DFT results

At the rev-vdW-DF2 level, the (010) orthorhombic magnesium silicon nitride surface (film thickness 16.2 Å) shows a CBM depth below vacuum of 2.74 eV. At the optB88-vdW level, a neutral Se-site vacancy (V$_\text{Se}$) in orthorhombic palladium diselenide (space group Pbca, no. 61) (Se-rich limit, 24-atom supercell) (remark: doubtful: it includes the strain energy of another functional's geometry) shows an E$_{form}$ of 1.20 eV. According to PBE+D3(BJ), a freestanding sheet of trigonal Pt$_2$SSe$_2$Te (space group P3m1, no. 156) (2L) (remark: doubtful) has an E$_{vac}$ − E$_F$ of 4.68 eV. According to LDA, a neutral P-on-N antisite (next to 1 Al) in InAl2N2P (space group P3m1) (24-atom cell) has a mean density of states in a window of roughly ±0.4 eV centred on E$_F$ of 0.063 states/eV per atom. According to rev-vdW-DF2, a sheet of PbC2O4 (space group P-1) (1 layer) has an average nearest-neighbor distance ⟨d$_{NN}$⟩ of 1.421 Å, a vertical distance between the top and bottom atoms of 3.475 Å, a lattice parameter along the a axis of 5.651 Å and a b-axis length of 7.255 Å. At the HSE06@PBE level, tetragonal Ge$_2$Si$_5$C (space group I-4, no. 82) shows a theoretical band gap E$_g$ of 0.84 eV. At the rev-vdW-DF2 level, a neutral lattice vacancy (V$_\text{C}$) (site 1 of 2) in graphite (carbon) (space group P6$_3$/mmc, no. 194) (pure-element reservoirs, 36-atom supercell) shows an E$_{form}$ of 7.79 eV. According to r²SCAN, wurtzite CdS (space group P63mc) (remark: doubtful: it includes the strain energy of another functional's geometry) has an E$_f$ of -0.79 eV per atom. In the lab, it shows a formation enthalpy of -162 kJ/mol, or -0.84 eV/atom (α (hexagonal), 298 K). At the HSE06@PBE level, Ga2AsN (space group Cm) shows a theoretical band gap E$_g$ of 1.19 eV. According to r2SCAN+D3(BJ), rhombohedral ZnSnSe$_2$ (space group R3m, no. 160) (remark: doubtful: it includes the strain energy of another functional's geometry) has an E$_f$ of -0.49 eV per atom. At the PBE level, trigonal PtCs$_2$C$_2$ (space group P-3m1, no. 164) shows a volume per atom of 30.1 Å³ per atom. In the lab, PtCs2C2 (P-3m1) shows a volume of 28.71 Å³/atom (diffraction). At the r²SCAN level, a Bi dopant on a Ta site (Bi$_\text{Ta}$) in rhombohedral W$_2$TaN$_3$ (space group R32, no. 155) (doped at 1 in 4, biaxially strained by +2% in the (0001) plane) (remark: doubtful: it includes the strain energy of another functional's geometry) shows a ΔE$_{sub}$ of 6.36 eV. At the rSCAN level, ZrSi3O8 (space group Cmmm) (remark: doubtful: it includes the strain energy of another functional's geometry) shows an E$_f$ of -2.95 eV per atom. According to HSE06@PBE, the (11-20) surface of CuPt-ordered GaAlAs2 (space group R3m) (6.1 Å film) has a theoretical minimum direct band gap of 1.098 eV. According to AM05, the (11-20) surface plane of hexagonal molybdenum mononitride (MoN) (space group P6$_3$/mmc, no. 194) (film thickness 4.3 Å) has a mean density of states in a window of roughly ±0.2 eV centred on E$_F$ of 0.455 states/eV per atom. According to r²SCAN, trigonal SnInAuPd$_2$ (space group P3m1, no. 156) has a mean density of states in a window of roughly ±0.4 eV centred on E$_F$ of 0.389 states/eV per atom. According to LDA, the (110) surface of zinc-blende GaP (space group F-43m) (3.8 Å film) has a CBM depth below vacuum of 3.98 eV. When the (110) surface of GaP (F-43m) is measured, the electron affinity is 3.74 eV ((110) face, photoemission ionisation energy less the band gap). At the PBE level, the (001) surface of RhCo2 (space group Immm) (3.8 Å film) shows a mean density of states in a window of roughly ±0.2 eV centred on E$_F$ of 1.770 states/eV per atom, a spin polarisation near the Fermi level of -59.27 % and a max. atomic spin moment m$_s$ of 1.990 μB. At the PW91 level, Sn2SiGeO8 (space group P1) (remark: doubtful: it includes the strain energy of another functional's geometry) shows a formation energy referenced to the Pc phases of SnSiO$_4$ and SnGeO$_4$ of 3.474 meV per atom. At the PBE+SOC level, orthorhombic Zn$_6$Zr$_3$Nb$_2$Hf (space group Cmm2, no. 35) shows a mean density of states in a window of roughly ±0.4 eV centred on E$_F$ of 0.711 states/eV per atom. According to rSCAN, wurtzite GaN (space group P63mc) has a theoretical widest band gap in the vicinity of the Fermi level of 2.260 eV and a theoretical E$_{gap}$ (HOMO-LUMO) of 2.260 eV. When it is measured, the band gap is 3.39 eV (bulk). According to r²SCAN, a neutral Zr antisite on the Hf site (Zr$_\text{Hf}$) in rhombohedral ordered Hf$_{0.5}$Zr$_{0.5}$C (space group R-3m, no. 166) (biaxially strained by +1% in the (0001) plane ({111} in cubic notation), cell of 32 atoms, elemental reference states) has an E$_{form}$ of 0.13 eV. At the PBE level, a neutral O-site vacancy (V$_\text{O}$) (site 3 of 4) in monoclinic SnGeSi$_2$O$_8$ (space group C2, no. 5) (pure-element reservoirs, 24-atom supercell) (remark: doubtful: it includes the strain energy of another functional's geometry) shows an E$_{form}$ of 3.64 eV. According to PBEsol, a neutral Si antisite on the Hf site (Si$_\text{Hf}$) (site 1 of 2) in triclinic ZrHf$_2$Si$_3$N$_8$ (space group P1, no. 1) (pure-element reservoirs, 28-atom supercell) has an E$_{form}$ of 2.29 eV. At the PBE0 level, a neutral Se interstitial in rock-salt SrSe (space group Fm-3m) (32-atom cell) shows a theoretical widest band gap in the vicinity of the Fermi level of 3.514 eV and a theoretical E$_{gap}$ (HOMO-LUMO) of 3.514 eV. In the lab, undoped SrSe (NaCl type, Fm-3m) shows a band gap of 3.81 eV (single crystal, 2 K, indirect, X conduction band to Gamma valence band). At the PBE+U level, tetragonal NbVO$_4$ (space group I4$_1$md, no. 109) shows a max. atomic spin moment m$_s$ of 1.790 μB. According to HSE06@PBE, a sheet of tetragonal BiOCl (space group P4/nmm) (1 layer) has a theoretical minimum direct band gap of 4.712 eV. In experiments on bulk BiOCl (P4/nmm), the smallest direct gap is 3.5 eV (298 K, optical absorption). According to RPBE, the (110) tetragonal RuFe surface (space group P4/mmm, no. 123) (film thickness 5.4 Å) (remark: doubtful) has an E$_{vac}$ − E$_F$ of 4.70 eV. According to PBEsol, monoclinic GaAl$_2$InAs$_2$Sb$_2$ (space group Pm, no. 6) has a ρ of 4.837 g/cm³, an average nearest-neighbor distance ⟨d$_{NN}$⟩ of 2.535 Å, a lattice parameter along the a axis of 6.963 Å, a b-axis length of 4.254 Å, a unit cell dimension c of 7.324 Å and a conventional-cell β of 90.04 deg. According to rSCAN, the (001) surface plane of tetragonal lithium scandium oxide (LiScO$_2$) (space group P4$_1$2$_1$2, no. 92) (film thickness 4.9 Å) has a VBM depth below vacuum of 5.13 eV. At the r2SCAN+rVV10 level, rhombohedral SnSi$_6$Ge$_7$ (space group R3, no. 146) shows a theoretical widest band gap in the vicinity of the Fermi level of 0.792 eV and a theoretical E$_{gap}$ (HOMO-LUMO) of 0.792 eV. According to r²SCAN, a neutral Hg antisite on the S site (Hg$_\text{S}$) (5-fold site) in tetragonal HgCuBa$_2$S$_4$ (space group P4/mmm, no. 123) (supercell of 32 atoms) (remark: doubtful) has a mean density of states in a window of roughly ±0.4 eV centred on E$_F$ of 0.137 states/eV per atom.